First-principles data

RuGe2 (space group Fm-3m)
functional: PBEsol
average volume per atom: 16.8 Å³ per atom

In2PSb (space group R3m)
functional: PBE
average volume per atom: 31.0 Å³ per atom

monoclinic InGaO3 (space group C2/m)
functional: SevenNet-l3i5 (machine-learned potential)
average volume per atom: 12.9 Å³ per atom
experimental value: InGaO3 (P63/mmc): volume 11.42 Å³/atom (diffraction)

gamma-MoC (space group P-6m2)
functional: PBE
average volume per atom: 10.4 Å³ per atom

ordered Sn0.5Ge0.5Se0.75Te0.25 (space group Pm)
functional: LDA
average volume per atom: 24.9 Å³ per atom

ordered ZnTe0.5Se0.5 (space group P-4m2)
functional: PBE
average volume per atom: 26.5 Å³ per atom

ordered Ba0.5Sr0.5Hf0.5Zr0.5O3 (space group I-4)
functional: MACE-MPA-0 (machine-learned potential)
average volume per atom: 14.7 Å³ per atom

TiMoCu2 (space group Pmn2_1)
functional: EAM (force field)
average volume per atom: 14.6 Å³ per atom

KInTe2 (space group I4/mcm)
functional: PBEsol
average volume per atom: 33.3 Å³ per atom
experimental value: volume 33.53 Å³/atom (diffraction)

ZnZr2 (space group I4/mmm)
functional: PET-OMat-S (machine-learned potential)
average volume per atom: 20.5 Å³ per atom

PbTiO3 (space group Amm2)
functional: PBE
average volume per atom: 13.1 Å³ per atom
experimental value: PbTiO3 (P4mm): volume 12.66 Å³/atom (90 K, diffraction)

Cs2O (space group Fm-3m)
functional: MACE-MPA-0 (machine-learned potential)
average volume per atom: 32.0 Å³ per atom
experimental value: Cs2O (R-3m): volume 33.10 Å³/atom (diffraction)